Simulation summary

TiWTe$_8$ (P422)
functional: WC
V/N: 29 A^3/atom

SrYCoO$_4$ (Cmcm), Amm2 order with 78% unlike pairs
functional: LDA
remark: doubtful: it includes the strain energy of another functional's geometry
total-energy difference E − E(ordered I4mm): 43.53 meV/atom

HfSnO4 (Cmmm), +0.8% biaxial strain in the (001) plane
functional: PBE
E(ε) − E(0): 1.491 meV/atom
average in-plane stress (σ$_{xx}$ + σ$_{yy}$)/2 (tensile > 0): 2.525 GPa

Cd$_2$Mg$_2$S$_3$Se (P3m1)
functional: MACE-MPA-0 (machine-learned potential)
compression modulus: 49 GPa

MnFe$_2$Ni$_9$ (Cmmm), +1.6% biaxial strain in the (001) plane, other dimensions held
functional: LDA
magnetic moment: 1.2 μB per atom

LiPdAl$_2$ (Fm$\bar{3}$m)
functional: PBE
density of electronic states g(E) within roughly 0.2 eV on either side of the Fermi level: 0.224 states/eV per atom
average Fermi velocity: 10.86 10⁵ m/s

cubic ZrO2 (Fm-3m)
functional: PBE
hole effective mass m$_h$* harmonically averaged over directions: 0.711 m0

ordered Hg$_{0.5}$Zn$_{0.5}$S (R3m), -2.4% biaxial strain in the (11-20) plane
functional: Stillinger-Weber (force field)
V/N: 22 A^3/atom

cubic RbGeI$_3$
functional: GW (G0W0 from PBE)
theoretical E$_g$^dir: 1.061 eV

wurtzite GaP (P6$_3$mc), -1.5% biaxial strain in the (0001) plane
functional: PBE
ε$_{zz}$ (z normal to the (0001) plane): 0.535 %

ordered Na$_{1.5}$Li$_{1.5}$Sb (P3m1), on the lattice of Na3Li3As2
functional: r2SCAN
theoretical E$_g$^dir: 1.913 eV

TaIrTe$_4$, freestanding sheet, +1% biaxial strain in its plane
functional: PBEsol
EA: 4.4 eV

ordered SnS$_{0.5}$Se$_{1.5}$ (P$\bar{3}$m1)
functional: GLLB-SC
theoretical E$_g$^dir: 1.427 eV

Li$_2$Pb$_2$Mg$_2$O$_5$ (P$\bar{3}$m1), on the lattice of Li2Ba2Mg2O5
functional: PBE
remark: doubtful
hole effective mass m$_h$* harmonically averaged over directions: 0.723 m0

ordered Li$_3$P$_{0.5}$As$_{0.5}$ (P$\bar{6}$m2), +3% biaxial strain in the (10-10) plane
functional: PET-MAD-S 1.6 (machine-learned potential)
E(ε) − E(0): 8.032 meV/atom
average in-plane stress (σ$_{xx}$ + σ$_{yy}$)/2 (tensile > 0): 2.632 GPa

HfTiSi$_8$C$_{10}$ (Cm)
functional: PET-OMat-S (machine-learned potential)
V/N: 11 A^3/atom

TmMo2Fe10 (Immm)
functional: PBE
E$_{form}$: 0.0 eV atom⁻¹

Pb2HfTiO6 (P4mm)
functional: PBE
V/N: 14 A^3/atom

Sn$_2$SO, freestanding sheet, +1% biaxial strain in its plane
functional: SCAN
remark: doubtful
E$_{vac}$ − E$_{VBM}$: 5.4 eV

HgGa$_2$S$_4$ (Ama2), +2.4% biaxial strain in the (001) plane, other dimensions held
functional: PBE+D4
theoretical band gap: 0.7 eV
measured: unstrained HgGa2S4 (I-4): band gap = 2.79 eV

RuCoNiSi6 (P3m1), at 4.5 GPa
functional: PBEsol
density of electronic states g(E) within roughly 0.2 eV on either side of the Fermi level: 0.327 states/eV per atom

GaB$_2$N$_2$As (Cm), -1.2% biaxial strain in the (001) plane
functional: LDA
maximum first-shell N–neighbour separation r$_{max}$: 1.737 Å
ε$_{zz}$ (z normal to the (001) plane): 0.919 %

GeTeO$_4$ (Cmmm)
functional: LDA
theoretical E$_g$^dir: 1.599 eV

alpha-quartz SiO$_2$
functional: PBEsol
V/N: 13 A^3/atom
measured: volume = 12.56 Å³/atom (diffraction)